DFT results

Crystal & Space group & Case & Functional & Remark & Result & experimental value \\
\hline
orthorhombic RuRhAl & Cmcm & - & DFT-PBEsol & - & crystal density 9.333 g/cc; mean NN distance 2.527 Å; lattice parameter a 4.255 Å; b-axis length 8.587 Å; c-axis lattice parameter 4.498 Å; avg. NN distance at the Rh site (14 neighbors) 2.785 Å & - \\
trigonal Mn$_{2}$FePt$_{9}$ & P$\bar{3}$m1 & - & DFT-r2SCAN & - & crystal density 17.89 g/cc; mean NN distance 2.749 Å; lattice parameter a 5.518 Å; c-axis lattice parameter 6.765 Å; avg. NN distance at the Pt site (12 neighbors) 2.760 Å & - \\
cubic cuprous nitride & - & +0.8% isotropic strain within the (110) plane & DFT-r2SCAN & - & crystal density 6.213 g/cc; mean NN distance 1.897 Å; shortest bond length from Cu to its first coordination sphere 1.893 Å; distance from Cu to its farthest first-shell neighbor 1.909 Å; out-of-plane strain ε$_{⊥}$ for the (110) orientation -0.868 % & unstrained Cu3N (Pm-3m): density 5.84 g/cm³ (298 K) \\
rhombohedral IrS$_{2}$ (iridium disulphide) & R$\bar{3}$m & - & r2SCAN+D3(BJ) & - & crystal density 7.630 g/cc; mean NN distance 2.365 Å; lattice parameter a 3.500 Å; c-axis lattice parameter 15.78 Å; avg. NN distance at the S site (3 neighbors) 2.365 Å & IrS2 (Pnma): density 8.43 g/cm³ (300 K) \\
cubic La$_{3}$CoO & Pm$\bar{3}$m & - & DFT-r2SCAN & - & crystal density 6.528 g/cc; mean NN distance 2.708 Å; lattice parameter a 5.001 Å; avg. NN distance at the Co site (12 neighbors) 3.536 Å & - \\
hexagonal BS (boron monosulfide) & P6$_{3}$mc & - & r2SCAN+rVV10 & - & crystal density 3.034 g/cc; mean NN distance 1.901 Å; lattice parameter a 3.439 Å; c-axis lattice parameter 4.581 Å; minimum nearest-neighbour distance for B 1.901 Å & - \\
cubic LuIn$_{3}$ & Pm$\bar{3}$m & - & DFT-PBEsol & - & crystal density 9.337 g/cc; mean NN distance 3.197 Å; lattice parameter a 4.521 Å; avg. NN distance at the Lu site (12 neighbors) 3.197 Å & a = 4.553 Å (diffraction) \\
rhombohedral Zn$_{2}$SnSiO$_{6}$ & R3 & - & DFT-HSE06 & - & crystal density 6.348 g/cc; mean NN distance 1.861 Å; lattice parameter a 5.055 Å; c-axis lattice parameter 13.25 Å; avg. NN distance at the Sn site (6 neighbors) 2.062 Å & - \\
trigonal Mo$_{2}$Ru & P$\bar{3}$m1 & - & DFT-r2SCAN & - & crystal density 10.78 g/cc; mean NN distance 2.647 Å; lattice parameter a 4.379 Å; c-axis lattice parameter 5.434 Å; average distance from the Mo site to its first coordination shell 2.798 Å & - \\
Y3Au2Al7 & R-3m & - & DFT-r2SCAN & - & crystal density 6.114 g/cc; mean NN distance 2.791 Å; lattice parameter a 5.537 Å; c-axis lattice parameter 26.07 Å; avg. NN distance at the Au site (6 neighbors) 2.682 Å & - \\
trigonal V$_{6}$O & P$\bar{3}$1m & - & DFT-r2SCAN & - & crystal density 6.172 g/cc; mean NN distance 1.984 Å; lattice parameter a 4.646 Å; c-axis lattice parameter 4.629 Å; average distance from the V site to its first coordination shell 1.984 Å & - \\
tetragonal Ba$_{2}$TcO$_{4}$ & I4/mmm & - & DFT-r2SCAN & - & crystal density 6.820 g/cc; mean NN distance 2.219 Å; lattice parameter a 3.949 Å; c-axis lattice parameter 13.63 Å; avg. NN distance at the Ba site (9 neighbors) 2.794 Å & a = 4.011, c = 13.4 Å (X-ray powder diffraction) \\
NbMnPt4Al2 & P4/mmm & - & DFT-PBEsol & not the ground state & crystal density 13.80 g/cc; mean NN distance 2.704 Å; lattice parameter a 3.961 Å; c-axis lattice parameter 7.528 Å; avg. NN distance at the Nb site (12 neighbors) 2.794 Å & - \\
hexagonal Kr (krypton) & P6$_{3}$/mmc & - & HSE06+D3 & - & crystal density 2.503 g/cc; mean NN distance 4.282 Å; lattice parameter a 4.282 Å; c-axis lattice parameter 7.002 Å; minimum nearest-neighbour distance for Kr 4.282 Å & Kr (P63/mmc): a = 4 Å (film, 26 K); Kr (solid, Fm-3m): density 2.801 g/cm³ (115.76 K, solid at melting point) \\
orthorhombic Ti$_{5}$Ga$_{3}$ & Cmmm & - & DFT-r2SCAN & - & crystal density 5.872 g/cc; mean NN distance 2.687 Å; c-axis lattice parameter 4.497 Å; avg. NN distance at the Ga site (12 neighbors) 2.869 Å & - \\
orthorhombic ordered PtGe$_{0.5}$Sn$_{0.5}$ & Fdd2 & - & DFT-r2SCAN & - & crystal density 12.98 g/cc; mean NN distance 2.605 Å; lattice parameter a 10.86 Å; b-axis length 13.85 Å; c-axis lattice parameter 7.913 Å & - \\